DFT results

PBEsol gives Ir7Ga3 (C2/m) a mean atomic volume of 14.2 Å³/atom.
r²SCAN predicts that tetragonal SrMnAs (P4/nmm) (pressurized to 4.5 GPa) (remark: doubtful: the cell isn't fully relaxed) has a mean atomic volume of 21.7 Å³/atom.
r2SCAN+D3(BJ) gives tetragonal CSe$_{2}$ (P4$_{2}$/mnm) (pressurized to 3 GPa) a mean atomic volume of 24.0 Å³/atom.
SevenNet-0 (machine-learned potential) predicts that Rh2O3(II)-type Ga$_{2}$O$_{3}$ has a mean atomic volume of 9.8 Å³/atom. Experimentally, Ga2O3 (C2/m) has a volume of 10.44 Å³/atom (273 K, diffraction).
optPBE-vdW gives Ba3SrTa2O9 (P63/m) (at 3 GPa) a mean atomic volume of 16.4 Å³/atom. Measurements on Ba3SrTa2O9 (P63/m) at ambient pressure find a volume of 16.35 Å³/atom (diffraction).
HSE06+D3 gives α-CF$_{4}$ (C2/c) (pressurized to 1.5 GPa) a mean atomic volume of 11.7 Å³/atom. In the lab, CF4 (C2/c) at ambient pressure shows a volume of 13.28 Å³/atom (diffraction).
PET-OMAD-S (machine-learned potential) gives LiBa2PtO6 (P4/mmm) (P4/mmm order with 33% unlike pairs) a mean atomic volume of 13.2 Å³/atom.
optB88-vdW gives monoclinic NbPtS$_{4}$ (P2/m) a mean atomic volume of 20.2 Å³/atom.
HSE06 predicts that tetragonal PbHgSTe (I$\bar{4}$m2) has a mean atomic volume of 27.7 Å³/atom.
EAM (force field) predicts that tetragonal NiAu$_{4}$ (I4/mmm) has a mean atomic volume of 15.8 Å³/atom.
r²SCAN predicts that orthorhombic Nb$_{5}$Ni (Cmmm) has a mean atomic volume of 16.7 Å³/atom. As measured, Nb5Ni (Fd-3m) has a volume of 16.44 Å³/atom (diffraction).
HISS gives tetragonal Ag$_{2}$CuSn$_{2}$ (I4/mmm) a mean atomic volume of 20.3 Å³/atom.
PET-OMat-S (machine-learned potential) predicts that tetragonal TaMnNiRh (I$\bar{4}$m2) has a mean atomic volume of 13.9 Å³/atom.
PBEsol predicts that β-brass (CuZn) (Pm-3m) has a mean atomic volume of 12.4 Å³/atom. In experiments on it, the volume is 12.77 Å³/atom (diffraction).
LDA gives tetragonal YAu$_{2}$Al$_{2}$ (I4/mmm) a mean atomic volume of 18.9 Å³/atom.
r²SCAN gives orthorhombic Ti$_{2}$Ta$_{3}$V$_{3}$ (Immm) (pressurized to 5 GPa) a mean atomic volume of 15.6 Å³/atom.
PBEsol gives tetragonal Ag$_{8}$In (I4/mmm) a mean atomic volume of 17.1 Å³/atom.
GFN1-xTB (tight binding) predicts that monoclinic Ga$_{6}$As$_{5}$Sb (Pm) has a mean atomic volume of 24.9 Å³/atom.
r²SCAN gives tetragonal TiPdSi$_{2}$ (P4/mmm) ((001) in-plane biaxial strain of +2%) a mean atomic volume of 14.3 Å³/atom.
rMS-RPBEl predicts that tetragonal K$_{2}$CaBr$_{4}$ (I4/mmm) has a mean atomic volume of 41.8 Å³/atom.
rMS-RPBEl gives G-phase MnAl$_{12}$ ((001) in-plane biaxial strain of -0.75%) a mean atomic volume of 15.9 Å³/atom.
PET-OMat-S+D3(BJ) (machine-learned potential) predicts that orthorhombic Na$_{2}$SiSe$_{3}$ (Cmc2$_{1}$) ((001) in-plane biaxial strain of +1%) has a mean atomic volume of 27.4 Å³/atom.
HSE06 gives rhombohedral W$_{2}$Co$_{3}$Cu (R$\bar{3}$m) a mean atomic volume of 12.7 Å³/atom.
r²SCAN predicts that orthorhombic Ag$_{3}$InSb$_{2}$ (Cmcm) has a mean atomic volume of 23.5 Å³/atom.